Simulation summary

Crystal, Space group, System, observed, Method, Remark, Result
Ca4AuO5, I4/m, -, -, r2SCAN+D3(BJ), -, density of states within about 0.2 eV of the Fermi level 0.447 states/eV per atom
Cd2Mn2SSe3, P1, -, -, DFT-PBEsol, -, mean electron mass 0.21 electron masses
MgS, F-43m, -, MgS (Fm-3m): volume 17.61 Å³/atom (diffraction), DFT-PBEsol, -, volume 22.5 Å³ per atom
MgGeP2, Amm2, -, -, PET-OMat-S (machine-learned potential), -, volume 23.1 Å³ per atom
ScTiCu2, P4/mmm, -, -, PET-OMat-S (machine-learned potential), -, energy of formation -0.15 eV per atom
ordered Hf0.25Ti0.25Zr0.5Se0.5Te1.5, P1, -, -, rVV10, -, energy of formation -0.88 eV per atom
Ti2F3Br3, Amm2, -, -, r2SCAN+D3(BJ), doubtful, mean electron mass 4.03 electron masses
MgTiF6, Fm-3m, -, -, MACE-MPA-0 (machine-learned potential), -, shear modulus (Hill average) 37.14 GPa; Young's modulus (Hill average) 95.37 GPa; elastic constant C11 170.6 GPa; elastic constant C12 24.98 GPa; elastic constant C44 22.82 GPa; Poisson's ratio (Hill average) 0.284
Ba2LiO2F, R-3m, -, -, SevenNet-0 (machine-learned potential), -, shear modulus (Hill average) 11.84 GPa; Young's modulus (Hill average) 32.72 GPa; elastic constant C11 67.07 GPa; elastic constant C12 41.99 GPa; elastic constant C13 32.26 GPa; elastic constant C33 69.75 GPa
Y6TaO12, R-3, -, -, OFR2, -, density of states within about 0.4 eV of the Fermi level 0.556 states/eV per atom
C15 CaPt2, -, -, -, DFT-r2SCAN, -, lowest optical phonon at the zone centre (negative if imaginary) 71.29 cm⁻¹
SbGaO3, Cm, -, -, DFT-r2SCAN, -, hole mass (harmonic mean over directions) 1.442 m_e; median energy of the optical transitions 7.415 eV
CaRhH6, R-3m, -, -, DFT-r2SCAN, -, density of states within about 0.2 eV of the Fermi level 0.155 states/eV per atom
PtFe6Ni7, P4/mmm, external pressure of 1.5 GPa, -, DFT-PBEsol, -, spin polarisation near the Fermi level -31.71 %; largest spin moment on one atom 2.597 μB
GeHfO3, Pm-3m, at 9 GPa, -, PET-OMAD-S (machine-learned potential), -, volume 12.8 Å³ per atom
MnIr2Sn, Fm-3m, -, -, DFT-PBEsol, without LO-TO splitting, top optical phonon 212 cm⁻¹
CoCu11, C2/m, -, -, PBEsol+SOC, -, net moment 0.11 μB per atom
ordered Mg0.2Zn0.8Se0.4Te0.6, R3m, "ε_[11-20] = -1%, uniaxial", -, DFT-r2SCAN, -, mean transverse strain 0.274 %
FePd4Ni4, I4/mmm, -, -, DFT-r2SCAN, -, net moment 0.84 μB per atom
AuInS2, P42/m, -, -, r2SCANh, -, computed smallest direct gap 4.113 eV
RbK4CuAs2, R-3m, cell parameters taken from RbK4CuSb2, -, DFT-PBEsol, -, elastic constant C33 7.64 GPa; elastic constant C44 2.69 GPa; Poisson's ratio (Hill average) 0.274; longitudinal speed of sound in a polycrystal 2.206 km/s; transverse speed of sound in a polycrystal 1.230 km/s; elastic Debye temperature 124.3 K
SrCu2S4, I41/a, -, -, DFT-PBEsol, -, reflectance at 589 nm 45.39 %; refractive index at 589 nm 1.700; extinction coefficient at 589 nm 2.272; refractive index at 193 nm 1.881; extinction coefficient at 193 nm 1.599
Ag2In2SnSb, R3m, -, -, DFT-PBEsol, -, density of states within about 0.2 eV of the Fermi level 0.376 states/eV per atom; shear modulus (Hill average) 10.96 GPa; Young's modulus (Hill average) 31.12 GPa; elastic constant C11 78.07 GPa; elastic constant C12 50.94 GPa; elastic constant C13 61.60 GPa
SrClI, C2/m, -, -, r2SCAN+D3(BJ), -, shear modulus (Hill average) 8.96 GPa; Young's modulus (Hill average) 23.75 GPa; Poisson's ratio (Hill average) 0.325
SmLuSi, I4/mmm, -, -, SevenNet-l3i5 (machine-learned potential), -, shear modulus (Hill average) 24.08 GPa; Young's modulus (Hill average) 64.79 GPa; elastic constant C11 88.56 GPa; elastic constant C12 57.65 GPa; elastic constant C13 51.70 GPa; elastic constant C33 138.8 GPa
ε-Bi2O3, -, "(001) biaxial strain, ε = -3.6%", "unstrained Bi2O3 (cubic): band gap 2.9 eV (300 K, approximate)", HSE12, -, computed band gap 3.27 eV
ordered Mg0.4Cd0.2Zn0.4Se, I-4m2, -, -, WC, -, lowest optical phonon at the zone centre (negative if imaginary) 31.28 cm⁻¹
Cs2PtF5, P4/mmm, -, -, PET-MAD-S 1.6 (machine-learned potential), -, lowest optical phonon at the zone centre (negative if imaginary) 51.00 cm⁻¹
Ba2CoHgO4, P2/m, -, -, DFT-PBEsol, -, bulk modulus 52 GPa
MnGe, P213, -1.5% uniaxial strain along [001], "unstrained MnGe (cubic B20 (FeSi type), P213): saturation moment per atom 1 μB (ceramic, high-field magnetisation)", DFT-HSE06, -, net moment 1.32 μB per atom
NpGa3, P4/mmm, "ε_[110] = +2.25%, uniaxial", -, PET-OMat-S (machine-learned potential), not the ground state, "energy relative to the unstrained cell 3.237 meV/atom; uniaxial stress, positive in tension 2.310 GPa"
BeHgZn3Se5, C222, "C2-type order, 40% pairs of dissimilar atoms", -, DFT-r2SCAN, -, energy of formation -0.71 eV per atom